DFT results

| Crystal | Symmetry | Case | Method | Remark | Calculated band gap [eV] | experiment |
|---|---|---|---|---|---|---|
| CoIn₆ | P4/mmm | uniaxial strain ε = -2% along [100] | PBEsol+DMFT | - | 0.00 | - |
| NbS2 | - | sheet, -1% uniaxial strain in its plane, at right angles to a shortest lattice vector | PBEsol | - | 0.00 | - |
| Au₄Ag₂Bi₃ | C2/m | - | PBEsol | - | 0.00 | - |
| CeAu₂Sn₂ | I4/mmm | - | LDA | - | 0.00 | - |
| Sr₆AsP₂At₃ | C2/c | - | r2SCAN | - | 1.99 | - |
| GeH₄ | I4̄3m | - | HLE17 | - | 7.90 | - |
| cubic CaSiO3 perovskite | Pm-3m | -4.5% uniaxial strain along [001] | HSE06 | - | 6.10 | - |
| F | Cmce | - | GW (G0W0 from r2SCAN) | - | 9.46 | - |
| BaSc₂Al₂O₇ | P6₃/m | pressure: 4.5 GPa | HSE06 | - | 6.53 | - |
| V2WMn2 | R-3m | - | LAK | - | 0.00 | - |
| Ag₃Rh₃Ir₆Al₄ | Cm | pressure: 4 GPa | HSE06 | - | 0.00 | - |
| ordered Sn₀.₂₅Ge₀.₇₅Se₀.₇₅Te₀.₂₅ | Amm2 | -1% (100) biaxial strain | mBJ | - | 0.39 | - |
| AgCoI₄ | C2 | - | r2SCAN | - | 0.00 | - |
| ZrIrAl | P-62m | - | HSEsol | - | 0.00 | - |
| As₂TeSeBr₂ | P1 | - | r2SCANh | - | 1.04 | - |
| C₂₃H₁₂F₃NO₆Se₄ | P1̄ | lattice fixed to that of C₂₃H₁₂F₃NO₆S₄ | HSE06+D3(BJ) | - | 1.77 | - |
| CaNi4O8 | R-3m | - | LDA | - | 0.00 | - |
| Ba₄Zn₂PNAs₂ | Pm | - | LDA | - | 0.35 | - |
| PuRh2 | Fd-3m | - | optB86b-vdW | - | 0.00 | band gap 0 eV (MgCu2 type, a metal, no gap) |
| Zr₄CrC₂N₃ | I4mm | - | HSEsol | not the ground state | 0.00 | - |
| PdSBr | C2/m | under biaxial strain of +3% in the (001) plane, other dimensions fixed | HSE12 | - | 1.66 | - |
| Sb₃NbO₇ | C222₁ | - | MN12-SX | - | 2.09 | - |
| ordered Cd₀.₆Zn₀.₄Se | I4̄m2 | - | LDA | - | 0.77 | Cd0.6Zn0.4Se (alloy, hexagonal wurtzite, P63mc): band gap 2.2 eV (film, 300 K, optical transmission) |
| MoNb₂C | Cmcm | - | PBEsol | - | 0.00 | - |
| GaB₂As₃ | P6₃mc | under biaxial strain of +1% in the (0001) plane, other dimensions fixed | HSE06 | - | 0.70 | - |
| Rh₂VAl | Fm3̄m | - | PBEsol | - | 0.00 | - |
| La5V2O12 | C2/m | spins alternating (110) planes | HSE06 | - | 2.68 | - |
| K₄CdCl₆ | R3̄c | +3% (0001) biaxial strain | revM06 | - | 6.85 | - |
| Au₃TaSe₄ | P4̄3m | - | HSE06 | - | 1.26 | - |
| TaV₂Si₆ | C222 | +3% (001) biaxial strain | r2SCAN+rVV10 | - | 0.00 | - |
| Cu2ZnGeTe4 | I-42m | +1% biaxial strain in the (110) plane, other dimensions held | LDA | - | 0.00 | - |
| Fe3Sn2 | R-3m | -1.5% biaxial strain in the (0001) plane | PBEsol+DMFT | - | 0.00 | - |